Simulation summary

CaScSb2 [I4/mmm], +2.4% biaxial strain in the (001) plane by PET-OMat-S (machine-learned potential) → atomic volume 29.7 Å3/atom
TiNb2Si3Ge3 [C2] by PBEsol → theoretical Eg 0.00 eV
GaVO4 [P1] by AM05 (remark: doubtful: it includes the strain energy of another functional's geometry) → enthalpy of formation -2.21 eV per atom
C2H6N10S2 [P-1], -0.5% equibiaxial strain in (001) by r²SCAN+D3(BJ) → atomic volume 10.4 Å3/atom
Li9Mg2GeO3 [P-3m1] by r²SCAN → D_calc 1.858 g/cm^3, average nearest-neighbor distance 2.154 Å, cell parameter a 5.787 Å, length of lattice vector c 7.141 Å, average of the 12 shortest interatomic distances from the Ge site 2.840 Å
Sn2SSe3 [C2/m], C2/m configuration, 46% heteroatomic pairs by LDA (remark: doubtful: it includes the strain energy of another functional's geometry) → enthalpy of formation -0.21 eV per atom
orthorhombic tridymite (SiO2) [C2221], +1.6% equibiaxial strain in (010) by HSE06 → theoretical smallest valence-to-conduction band gap at the same k-point 7.351 eV, strain energy 0.571 meV atom⁻¹, half-trace of the in-plane stress tensor (compression negative) 0.804 GPa; vs experiment: unstrained SiO2 (P42/mnm): optical gap 8.75 eV (single crystal, 290 K, optical absorption threshold)
Rh [R-3m], at 3 GPa by MEAM (force field) → atomic volume 13.6 Å3/atom; vs experiment: Rh (Fm-3m) at ambient pressure: volume 13.75 Å³/atom (diffraction)
YInTa2O8 [P2] by SevenNet-0 (machine-learned potential) → atomic volume 12.9 Å3/atom
AgNaZnSiTe4 [I-4], using the AgCuZnSiTe4 cell parameters by SCAN+rVV10 → theoretical smallest valence-to-conduction band gap at the same k-point 0.820 eV
Hf2LiNi3Al2 [P3m1] by r²SCAN → enthalpy of formation -0.47 eV per atom
MgCdPb2O4 [Pmm2], using the MgCdSn2O4 cell parameters by r²SCAN+D3(BJ) (remark: doubtful) → electron effective mass 0.48 mₑ